GeSi₅ (space group #119), at 4 GPa by AM05 => computed VBM–CBM gap 0.44 eV
tantalum disulphide (TaS₂), two-dimensional crystal, +1.5% biaxial strain in its plane by DFT (r2SCAN) => computed VBM–CBM gap 0.00 eV
Pb₂Pd (space group #139) by DFT (LDA) => computed VBM–CBM gap 0.00 eV [experiment: Pb2Pd (C16, I4/mcm): band gap 0 eV (a metal, no gap)]
Pb₄SSeTe₂ (space group #6), at 0.5 GPa by GLLB-SC => computed VBM–CBM gap 1.36 eV
ordered SnSe₀.₂Te₀.₈ (space group #12) by revPBE (remark: doubtful: the gap is so narrow that the bands may be crossed or inverted) => computed VBM–CBM gap 0.13 eV
CuAgCl₂ (space group #115) by GFN1-xTB (tight binding) (remark: doubtful: it relaxed to a cell whose proportions differ from the given one's by over 8%) => computed VBM–CBM gap 1.75 eV
SnSiO4 (space group I41/a) by GLLB-SC => computed VBM–CBM gap 3.92 eV
yttrium monoaluminate (YAlO₃) (space group #167), -3.6% uniaxial strain along [0001] by DFT (LDA) => computed VBM–CBM gap 4.80 eV
NbV3O8 (space group Cmmm), +2.25% shear strain between [001] and [010] by DFT-PBEsol => computed VBM–CBM gap 0.00 eV
germanium disulphide (GeS₂) (space group #122), on the lattice of SiS2 by TASK => computed VBM–CBM gap 2.91 eV [experiment: unstrained GeS2 (phase not stated): band gap 3.4 eV]
Se5S (space group P1), +2% uniaxial strain along [001], other dimensions held by HSE06@PBE => computed VBM–CBM gap 1.62 eV
ordered Hf₀.₅Zr₀.₅O₂ (space group #115), -0.5% biaxial strain in the (110) plane by GW (G₀W₀@PBE) => computed VBM–CBM gap 5.81 eV
ordered Ga₀.₅In₀.₅N (space group #156) by DFT (LDA) => computed VBM–CBM gap 0.45 eV [experiment: Ga0.5In0.5N (alloy, wurtzite, P63mc): band gap 1.75 eV (film, 295 K, optical absorption)]
AlGaPAs (space group #42) by PBE0@PBE => computed VBM–CBM gap 2.49 eV
PdNi (space group #166), -1.5% uniaxial strain along [11-20] by DFT-PBE => computed VBM–CBM gap 0.00 eV
ScAlIn₂N₄ (space group #10), +2% biaxial strain in the (001) plane, other dimensions held by hybrid DFT (HSE06) => computed VBM–CBM gap 1.57 eV
HfSnS₂Se₂ (space group #156), -1.5% biaxial strain in the (0001) plane by HSE06@PBE => computed VBM–CBM gap 1.14 eV
TiRuWN₃ (space group #6), on the lattice of TiTaWN3 by DFT (r2SCAN) => computed VBM–CBM gap 0.00 eV
CdZnGe₄O₁₀ (space group #38), -2.4% biaxial strain in the (001) plane, other dimensions held by DFT (r2SCAN) => computed VBM–CBM gap 1.94 eV
Ta₂WN₃ (space group #143) by MS2 => computed VBM–CBM gap 0.00 eV
Sn₃SSe₅ (space group #156), +2% biaxial strain in the (0001) plane by DFT (LDA) => computed VBM–CBM gap 0.15 eV [experiment: unstrained Sn3SSe5 (alloy, P-3m1): optical gap 1.41 eV (300 K, piezoreflectance)]
LuScAl₂O₆ (space group #121) by hybrid DFT (HSE06) => computed VBM–CBM gap 4.77 eV
zinc monoselenide (ZnSe) by GW (G₀W₀@PBE) => computed VBM–CBM gap 2.39 eV [experiment: band gap 2.7 eV (p-type)]
ordered Ge₂.₅Si₀.₅N₄ (space group #6), +2.25% uniaxial strain along [010] by BLYP+D3 => computed VBM–CBM gap 2.03 eV
KInF4 (space group I-4m2) by HSE03 => computed VBM–CBM gap 5.91 eV
B1 aluminium nitride, -3% biaxial strain in the (001) plane, other dimensions held by HSE06@PBE => computed VBM–CBM gap 6.12 eV [experiment: unstrained AlN (hexagonal): band gap 6.2 eV (300 K, direct)]
ordered W₀.₅Mo₀.₅S₂, two-dimensional crystal by DFT (LDA) => computed VBM–CBM gap 1.85 eV
RbYCdN₂ (space group #16), +2.4% biaxial strain in the (100) plane, other dimensions held by PBE0@PBE => computed VBM–CBM gap 1.64 eV
ordered CdS₀.₅Se₀.₅ (space group #129) by TPSS => computed VBM–CBM gap 0.00 eV
KSrAl₇Ge (space group #99) by rSCAN => computed VBM–CBM gap 0.00 eV
NbSnS₂Se₂ (space group #187), at 6 GPa by PBE+D3(BJ) => computed VBM–CBM gap 0.00 eV
WMoSe2Te2 (space group P3m1), -2% biaxial strain in the (0001) plane by optB88-vdW => computed VBM–CBM gap 0.74 eV